First-principles data

## Y2PdAl in Fm-3m
r²SCAN results
volume: 23 Å³ per atom

## Li2OsSi in P4/nmm
r²SCAN results
volume: 13 Å³ per atom

## ThIrSb in Pnma
r²SCAN results
volume: 23 Å³ per atom

## LuHgIn in P63mc
r²SCAN results
volume: 24 Å³ per atom

## LiAlF4 in F-43m
PBE0 results
volume: 23 Å³ per atom

## TaNbS4 in P-3m1
r²SCAN results
volume: 20 Å³ per atom

## Ge2TeSe in Cm
r²SCAN results
volume: 26 Å³ per atom

## Na3VO3Se in R3c
r²SCAN+rVV10 results
volume: 16 Å³ per atom

## TlGaTe2 in I4/mcm
r²SCAN+rVV10 results
volume: 31 Å³ per atom
measured: volume = 30.48 Å³/atom (diffraction)

## Cs2Pd3S4 in Fmmm
r²SCAN+rVV10 results
volume: 26 Å³ per atom
measured: Cs2Pd3S4 (C2/m): volume = 25.94 Å³/atom (diffraction)

## Ra2ZrSe4 in Pnma
r²SCAN+rVV10 results
volume: 34 Å³ per atom

## Zr2SbI2 in P-3m1
GGA-PBE results
volume: 34 Å³ per atom

## LiYS2 in P-3m1
r²SCAN results
volume: 21 Å³ per atom

## TiGeO4 in Pmn21
r²SCAN results
volume: 10 Å³ per atom

## Lu(OH)3 in P63/m
r²SCAN results
volume: 8 Å³ per atom

## ThSi4O10 in P4/ncc
r²SCAN results
volume: 15 Å³ per atom

## NH3F in R-3m
optB86b-vdW results
volume: 8 Å³ per atom

## ZrSnS4 in P2/m
HSE06+D3 results
volume: 22 Å³ per atom

## SrSiH6 in R-3m
r²SCAN+rVV10 results
volume: 10 Å³ per atom

## Li4Mg2Al5H5 in R-3m
r²SCAN+rVV10 results
volume: 12 Å³ per atom

## RbK3Nb3SbO12 in R3m
r²SCAN results
volume: 13 Å³ per atom

## GeF2·H2O in P21
r²SCAN+D4 results
volume: 11 Å³ per atom

## RbCdSb in P63/mmc
r²SCAN results
volume: 37 Å³ per atom

## Cs2SnF4 in Cmcm
r²SCAN+rVV10 results
volume: 25 Å³ per atom

## CaCuAs in P63/mmc
r²SCAN results
volume: 20 Å³ per atom

## NiAs-type CrTe
r²SCAN+rVV10 results
volume: 23 Å³ per atom
measured: volume = 21.31 Å³/atom (diffraction)

## Li3BrF2 in I4/mmm
r²SCAN results
volume: 12 Å³ per atom

## Cs2SnBi2 in Ibam
r²SCAN+rVV10 results
volume: 49 Å³ per atom

## NbW3 in P4/mmm
r²SCAN results
volume: 16 Å³ per atom

## Cs2Rh2Cd4Br in P4/mmm
r²SCAN results
volume: 30 Å³ per atom

## Mg2Pd9Pb in I4mm
r²SCAN results
volume: 16 Å³ per atom

## Li3ScC4 in Immm
r²SCAN results
volume: 12 Å³ per atom